Calculated properties

compound & space group & case & measured & method & remark & result \\
\hline
Ba2SnRuO6 & C2/m & - & - & PBE & - & volume 14.3 Å³ per atom \\
orthorhombic tridymite (SiO$_2$) & No. 20 & - & SiO2 (quartz, P3121): band gap 9.0 eV (approximate) & WC & - & calculated band gap 5.82 eV \\
ZrSiC2 & P3m1 & - & - & GW (G0W0 from PBE) & - & calculated band gap 1.55 eV \\
Zn$_2$Hg$_2$S$_2$TeSe & No. 6 & ε$_{biax}$ = -0.5% in the (001) plane & - & Stillinger-Weber (force field) & - & energy relative to the unstrained cell 0.477 meV/atom; mean in-plane stress, positive in tension -0.581 GPa \\
TiBr3 & - & sheet, on the lattice of TiCl3 & - & PBEsol & - & work function 4.79 eV \\
LiHTa$_2$O$_6$ & No. 146 & - & - & PBE & - & hole mass (harmonic mean over directions) 2.333 m_e \\
Mo$_7$CrN$_8$ & No. 156 & - & - & PBEsol & - & lattice constant a 5.646 Å; lattice constant c 5.562 Å; density 9.039 g/cm³; mean distance to the nearest neighbour 2.098 Å \\
InGaPAs & No. 160 & - & - & r2SCAN & - & volume 24.2 Å³ per atom \\
ordered In$_{0.5}$Ga$_{1.5}$O$_3$ & No. 146 & - & - & SevenNet-l3i5 (machine-learned potential) & - & formation energy -1.73 eV per atom \\
HfTaVC2 & R3m & - & - & PBE & - & density of states within about 0.2 eV of the Fermi level 0.390 states/eV per atom \\
rock-salt NaCl & No. 225 & - & volume 22.43 Å³/atom (298 K, diffraction) & LDA & - & volume 20.6 Å³ per atom \\
MgZnO2 & P3m1 & - & - & LDA & - & lowest optical phonon at the zone centre (negative if imaginary) 127.5 cm⁻¹ \\
AuScF$_4$ & No. 65 & pressure: 1 GPa & - & PBEsol & - & lattice constant a 7.602 Å; lattice constant b 7.949 Å; lattice constant c 3.147 Å; density 5.552 g/cm³; mean distance to the nearest neighbour 2.069 Å; mean distance from the Au site to its 6 nearest neighbours 2.499 Å \\
NaLiCo$_2$O$_4$ & No. 25 & -1.6% uniaxial strain parallel to [001] & - & PBEsol & - & volume 9.3 Å³ per atom \\
FeCo$_9$ & No. 187 & +4.5% uniaxial strain parallel to [1-100] & - & MEAM (force field) & - & energy relative to the unstrained cell 14.96 meV/atom; uniaxial stress, positive in tension 9.374 GPa \\
AgBiAsI & R3m & on the lattice of AgBiPI & - & r2SCAN+D4 & - & lowest optical phonon at the zone centre (negative if imaginary) 54.03 cm⁻¹ \\
Cd$_5$ZnO$_6$ & No. 164 & pressure: 5 GPa & Cd5ZnO6 (alloy, Fm-3m): optical gap 2.88 eV (film, optical absorption) & r2SCAN+D4 & - & calculated band gap 0.22 eV \\
ordered Hf$_{0.875}$Zr$_{0.125}$N & No. 187 & ε$_{biax}$ = -1% in the (10-10) plane & - & MACE-MPA-0 (machine-learned potential) & - & volume 11.6 Å³ per atom \\
CsLiMoO$_4$ & No. 82 & - & CsLiMoO4 (F-43m): highest zone-centre phonon 925 cm⁻¹ (single crystal, stimulated Raman scattering) & PBE & without LO-TO splitting & highest zone-center phonon 903 cm⁻¹ \\
ordered InSe$_{0.75}$S$_{0.25}$ & No. 187 & - & - & PBE+D3(BJ) & - & lattice constant a 3.997 Å; lattice constant c 32.97 Å; density 5.304 g/cm³; mean distance to the nearest neighbour 2.630 Å \\
ordered Sr$_{0.5}$Ca$_{0.5}$Te & No. 123 & - & - & r2SCAN & - & volume 35.2 Å³ per atom \\
B2 YRh & No. 221 & - & - & r2SCAN & doubtful & density of states within about 0.2 eV of the Fermi level 0.533 states/eV per atom; mean Fermi velocity 5.193 10⁵ m/s \\
CaSn$_3$O$_4$ & - & two-dimensional crystal & - & vdW-DF-cx & doubtful & electron affinity 2.75 eV \\
ordered Sn$_{0.25}$Si$_{0.25}$Ge$_{0.5}$ & No. 122 & -1% uniaxial strain parallel to [001] & - & B3PW91 & - & calculated band gap 1.10 eV \\
TiSn2Si3O12 & P2 & -1% biaxial strain in the (100) plane & - & PBEsol & - & lattice constant a 5.759 Å; lattice constant b 5.057 Å; lattice constant c 9.181 Å; density 3.488 g/cm³; mean distance to the nearest neighbour 1.691 Å; shortest distance from Ti to its first shell of neighbours 1.794 Å \\
R8 Si & No. 148 & ε$_{biax}$ = +0.5% in the (0001) plane & unstrained Si (phase not stated): band gap 1.12 eV (indirect, intrinsic) & SCC-DFTB (tight binding) & - & calculated band gap 0.68 eV \\
KI & No. 225 & - & Poisson's ratio 0.282 (298 K, adiabatic, Hill average of single-crystal elastic constants, ultrasonic), longitudinal speed of sound 2.623 km/s, transverse speed of sound 1.371 km/s (NaCl structure, polycrystal, derived from elastic constants and density, VRH average), Debye temperature 132 K (limit as T approaches 0 K) & TPSS & - & Poisson's ratio (Hill average) 0.264; longitudinal speed of sound in a polycrystal 2.376 km/s; transverse speed of sound in a polycrystal 1.347 km/s; elastic Debye temperature 123.2 K \\
Co3C & Pnma & - & formation enthalpy 3.95 kcal/mol, or 0.0428 eV/atom (298 K) & PET-OMat-S (machine-learned potential) & - & formation energy 0.10 eV per atom \\
LaBiAl$_2$O$_6$ & No. 121 & ε$_{biax}$ = +0.75% in the (001) plane & - & PBE & - & strain normal to the (001) plane -0.633 % \\
CaCdGeP2 & P63mc & +2% uniaxial strain along [11-20] & - & PBEsol & - & lowest optical phonon at the zone centre (negative if imaginary) 33.45 cm⁻¹ \\
ordered Si$_{0.5}$Ge$_{0.25}$Sn$_{0.25}$ & No. 115 & -3% uniaxial strain parallel to [001] & - & LDA & doubtful: the gap is so narrow that the bands may be crossed or inverted & calculated smallest direct gap 0.025 eV \\
Mo$_2$Al$_3$ & No. 139 & - & - & LDA & - & volume 14.8 Å³ per atom \\